| crystal | symmetry | case | method | remark | result | measured |
|---|---|---|---|---|---|---|
| triclinic Cu2SrSiS3Se | P1 | - | r2SCAN | - | static dielectric constant 10.6 | - |
| HfIn3N4 | Pm-3m | - | PBEsol | - | longitudinal speed of sound in a polycrystal 5.357 km/s; transverse speed of sound in a polycrystal 2.673 km/s; elastic Debye temperature 383.1 K | - |
| tetragonal RuMo2Nb3 | P4/mmm | on the lattice of V3Mo2Ru | LDA | - | density of states within about 0.2 eV of the Fermi level 0.585 states/eV per atom | - |
| PdAu2In | P4/mmm | - | PET-OMAD-S (machine-learned potential) | - | lowest optical phonon at the zone centre (negative if imaginary) 73.65 cm⁻¹ | - |
| hexagonal Zn2BeSTe2 | P63mc | -3% biaxial strain in the (11-20) plane | PET-OMAD-S (machine-learned potential) | - | energy relative to the unstrained cell 15.01 meV/atom; mean in-plane stress, positive in tension -3.421 GPa | - |
| tetragonal Hg8SeTe7 | P-4m2 | - | r2SCAN | - | formation energy -0.20 eV per atom | - |
| cubic RuRh3 | Pm-3m | on the lattice of Rh3Co | HISS | - | theoretical band gap 0.00 eV | - |
| rhombohedral AuYS2 | R-3m | - | r2SCAN | - | lattice constant a 4.097 Å; lattice constant c 22.03 Å; density 5.445 g/cm³; mean distance to the nearest neighbour 2.398 Å | - |
| tetragonal ZnRu6Si | P4/mmm | on the lattice of Fe6ZnSi | r2SCAN | - | mean distance to the nearest neighbour 2.479 Å; mean distance from the Ru site to its first shell of neighbours 2.609 Å | - |
| C2SiGe3 | Imm2 | - | PBEsol | - | formation energy 0.80 eV per atom | - |
| D022 VPt3 | I4/mmm | - | r2SCAN+SOC | - | magnetic moment 0.27 μB per atom | saturation moment per atom = 0.025 μB (4.2 K, high-field magnetization to 150 kOe) |
| monoclinic Pd8V3Nb | C2/m | - | PBEsol | - | bulk modulus 222 GPa | - |
| hexagonal SnNi3 | - | +1.6% biaxial strain in the (10-10) plane, other dimensions held | vdW-DF-cx | - | density of states within about 0.2 eV of the Fermi level 0.624 states/eV per atom | - |
| tetragonal Nb2Te | P4/nmm | - | SCAN+rVV10 | - | density of states within about 0.4 eV of the Fermi level 0.629 states/eV per atom | - |
| NaCl-type magnesium selenide | - | - | PBEsol0 | - | theoretical band gap 3.28 eV | MgSe (zincblende, F-43m): band gap = 4.0 eV |
| rhombohedral GaInPAs | R3m | - | r2SCAN | - | volume 24.3 Å³ per atom | - |
| trigonal Pd2ZrO6 | P-31m | +1% uniaxial strain along [1-100], other dimensions held | PBEsol | doubtful | static dielectric constant 24.0 | - |
| rhombohedral lutetium oxide fluoride | R-3m | - | HSE06 | - | theoretical band gap 6.87 eV | - |
| GeSe2 | C222 | on the lattice of SiSe2 | LDA | - | theoretical band gap 0.00 eV | unstrained GeSe2 (amorphous): optical gap = 2.1 eV (298 K) |
| β-mercury(II) sulfide | F-43m | -1% uniaxial strain along [001] | PBEsol+D3 | - | energy relative to the unstrained cell 0.014 meV/atom; uniaxial stress, positive in tension -0.025 GPa | - |
| orthorhombic PtRhMo2 | Pmmm | - | r2SCAN | - | density of states within about 0.2 eV of the Fermi level 0.714 states/eV per atom; mean Fermi velocity 4.514 10⁵ m/s | - |
| monoclinic ZnMgPoTe | Cc | - | PBEsol | - | hole mass (harmonic mean over directions) 0.219 m_e; shear modulus (Hill average) 14.59 GPa; Young's modulus (Hill average) 38.95 GPa; Poisson's ratio (Hill average) 0.335; longitudinal speed of sound in a polycrystal 3.264 km/s | - |
| CdSbO2F | P21/m | -0.5% biaxial strain in the (100) plane | r2SCAN+D3(BJ) | - | lowest optical phonon at the zone centre (negative if imaginary) 34.03 cm⁻¹ | - |
| orthorhombic MnTi3 | Immm | at 4.5 GPa | r2SCAN | - | lowest optical phonon at the zone centre (negative if imaginary) 95.62 cm⁻¹ | - |